Computed values

compound & space group & case & lab value & theory & remark & result \\
\hline
(001) CdAsP surface & P4$_{3}$2$_{1}$2 & - & - & RPBE & - & RPBE ΔE$_{ads}$(*C) 4.24 eV \\
CdInSbTe & Pmn2$_{1}$ & - & - & DFT-r2SCAN & - & incompressibility 41 GPa \\
Zn$_{3}$TeSe$_{2}$ & Cc & substitutional P on the Se site & - & the study of a defect (r2SCAN+rVV10, against HSE06's band edges) & - & defect formation energy (DFE) with E$_{F}$ at the center of the band gap, under defect-favoring growth conditions 0.10 eV; formation energy of the defect on its preferred site (Fermi level at midgap, most favourable chemical potentials) 0.10 eV \\
CaCdO2 & Pnma & - & Cd0.5Ca0.5O (alloy, Fm-3m): optical gap = 2.83 eV & DFT-HSE06 & - & calculated VBM–CBM gap 2.87 eV \\
Mg$_{4}$Ti$_{5}$SiO$_{16}$ & Cm & - & - & r2SCANh & - & calculated VBM–CBM gap 3.79 eV \\
(001) CaCu$_{6}$Ge$_{2}$ surface & P4/mmm & - & - & the study of adsorption in HSE06 (starting from r2SCAN's structures) & - & HSE06 adsorption energy of COOH -1.40 eV; ΔE$_{ad}$(COOH) − ΔE$_{ad}$(HCOO) from hybrid DFT (HSE06) 1.844 eV; HSE06 adsorption energy of HCOO -3.25 eV \\
Hg3TeSe2 & Cc & - & - & r2SCAN+rVV10 & - & net magnetization 0.00 Bohr magnetons per atom \\
K3InSb2 & Ibam & - & - & r2SCAN+rVV10 & - & theoretical density 3.39 g/cm3; E$_{hull}$ (compound itself excluded from the hull) -9 meV atom⁻¹; atomisation energy per atom 2.40 eV atom⁻¹ \\
Sb$_{3}$Se$_{2}$ & C2/m & - & - & DFT-HSE06 & - & calculated VBM–CBM gap 0.41 eV \\
(102) HfTe$_{4}$ surface & P2$_{1}$/m & - & - & DFT-r2SCAN & - & surface formation energy 0.11 J m-2 \\
HeCu$_{16}$ & Im$\bar{3}$m & no spin & - & DFT-r2SCAN & - & ΔH$_{f}$ 0.24 eV atom⁻¹ \\
(107) CaSb$_{2}$Se$_{2}$F$_{4}$ surface & I4/mmm & - & - & DFT-r2SCAN & - & IP 5.12 eV \\
Li$_{2}$TeO$_{3}$ & C2/c & - & - & the RPA on parting layers (on PBEsol's orbitals, with r2SCAN+D4's spacing and relaxation) & - & RPA interlayer binding energy 9.2 meV/Å^2 \\
monoclinic Cu2SiS3 & Cc & - & - & DFT-r2SCAN & - & ΔH$_{f}$ -0.56 eV atom⁻¹ \\
AuSi15C16 & Cm & (20-1) surface & - & DFT-r2SCAN & may be polar & surface formation energy 2.70 J m-2 \\
PaTc2Al & Fm-3m & - & - & DFT-r2SCAN & - & net magnetization 0.00 Bohr magnetons per atom \\
MgCdZn$_{2}$Te$_{4}$ & I$\bar{4}$ & - & - & DFT-HSE06 & - & calculated VBM–CBM gap 2.29 eV \\
Hf3S & Cmcm & - & - & DFT-r2SCAN & - & net magnetization 0.00 Bohr magnetons per atom \\
Cu$_{3}$In & P6$_{3}$/mmc & - & - & r2SCAN+rVV10 & - & shear modulus G 39 GPa; Young modulus 108 GPa \\
Ni16SnSi15O48 & P1 & - & - & r2SCAN+U & - & minimum directional electron effective mass 48.28 m_0; vertical energy gap from the conduction band edge to the next band up 0.06 eV; smallest vertical gap to the next band up among states near the conduction band edge 0.02 eV; energy separation between the CBM and the opposite-spin conduction band edge 0.01 eV; hole effective mass in the lightest direction 4.83 m_0; vertical energy spacing from the valence band edge to the next band below 0.16 eV \\
Cd$_{3}$O$_{2}$Cl$_{2}$ & P2$_{1}$/c & - & - & DFT-HSE06 & - & calculated smallest valence-to-conduction band separation at the same k-point 2.87 eV; calculated fundamental gap including spin–orbit effects 2.71 eV \\
CdZn$_{4}$S$_{5}$ & I$\bar{4}$ & - & - & DFT-r2SCAN & - & ΔH$_{f}$ -0.94 eV atom⁻¹ \\
Zr2Au3 & P4/nmm & (112) surface & - & DFT-PBEsol & - & electron work function 3.93 eV \\
Ge$_{2}$Te$_{3}$ & P$\bar{3}$1m & - & - & optB86b-vdW & - & V/N 29.4 A^3/atom \\